{"formula": "Cd6HgTe7", "sg": "R3m", "xc": "hybrid DFT (HSE06)", "calculated largest gap near E_F [eV]": 1.064, "calculated HOMO-LUMO energy gap ΔE_HL [eV]": 1.064}
{"formula": "In2 Mg1 Po4", "sg": "I-4", "case": "cadmium substitutional on magnesium, sublattice concentration 1/5", "xc": "hybrid DFT (HSE06)", "calculated largest gap near E_F [eV]": 0.917, "calculated HOMO-LUMO energy gap ΔE_HL [eV]": 0.917}
{"formula": "ordered In0.625Al0.375As", "sg": "Cm", "case": "neutral vacancy on the indium sublattice (site 2 of 5), 32 atoms per supercell", "xc": "PBEsol0", "remark": "doubtful: the moment doesn't fit the electron count, so bands are partly filled on this k-mesh", "calculated largest gap near E_F [eV]": 0.395, "calculated HOMO-LUMO energy gap ΔE_HL [eV]": 0.000, "cell spin magnetic moment [μ_B]": 1.5, "largest local spin magnetic moment μ_spin [μ_B]": 0.371}
{"formula": "ordered Ga1.5Al1.5NP2", "sg": "Pm", "xc": "DFT (PBEsol)", "calculated largest gap near E_F [eV]": 0.220, "calculated HOMO-LUMO energy gap ΔE_HL [eV]": 0.220}
{"formula": "beta-B2O3", "case": "bromine substitutional on oxygen (3-fold site), sublattice concentration 1/18", "measured": "undoped B2O3 (amorphous): optical gap 7.2 eV (UV absorption edge)", "xc": "AM05", "calculated largest gap near E_F [eV]": 4.335, "calculated HOMO-LUMO energy gap ΔE_HL [eV]": 0.801}
{"formula": "Ba6 Ni5 O15", "sg": "R32", "xc": "hybrid DFT (HSE06)", "calculated largest gap near E_F [eV]": 2.492, "calculated HOMO-LUMO energy gap ΔE_HL [eV]": 2.492, "largest local spin magnetic moment μ_spin [μ_B]": 1.729}
{"formula": "O8 Sc1 Si2 Ta1", "sg": "I-4", "case": "neutral tantalum antisite on the silicon site (site 1 of 2), 24 atoms per supercell", "xc": "M05-2X", "calculated largest gap near E_F [eV]": 4.946, "calculated HOMO-LUMO energy gap ΔE_HL [eV]": 0.000, "cell spin magnetic moment [μ_B]": 1, "largest local spin magnetic moment μ_spin [μ_B]": 0.385}
{"formula": "Ge1 Si10 Sn1", "sg": "Pmm2", "case": "bismuth substitutional on tin, sublattice concentration 1/4", "xc": "r2SCAN+rVV10", "calculated largest gap near E_F [eV]": 0.394, "calculated HOMO-LUMO energy gap ΔE_HL [eV]": 0.000}
{"formula": "BaFe2F8", "sg": "C2", "xc": "DD-r2SCANH", "calculated largest gap near E_F [eV]": 7.563, "calculated HOMO-LUMO energy gap ΔE_HL [eV]": 7.563, "largest local spin magnetic moment μ_spin [μ_B]": 4.310}
{"formula": "Ge1 O2", "sg": "Ima2", "case": "tin substitutional on germanium, Sn doping level: 25%", "measured": "undoped Ge1 O2 (rutile, P42/mnm): band gap 4.68 eV (10 K, optical absorption)", "xc": "HISS", "calculated largest gap near E_F [eV]": 6.254, "calculated HOMO-LUMO energy gap ΔE_HL [eV]": 6.254}
{"formula": "ordered In0.625Ga0.125Al0.25As", "sg": "Pm", "case": "neutral vacancy on the indium sublattice (site 1 of 5), 32 atoms per supercell", "xc": "r2SCAN+D4", "calculated largest gap near E_F [eV]": 0.501, "calculated HOMO-LUMO energy gap ΔE_HL [eV]": 0.000}
{"formula": "Cd1 S1", "sg": "R3m", "case": "selenium substitutional on sulfur (site 3 of 3), sublattice concentration 1/12", "measured": "undoped Cd1 S1 (P63mc): band gap 2.42 eV", "xc": "DFT (PBEsol)", "calculated largest gap near E_F [eV]": 0.991, "calculated HOMO-LUMO energy gap ΔE_HL [eV]": 0.991}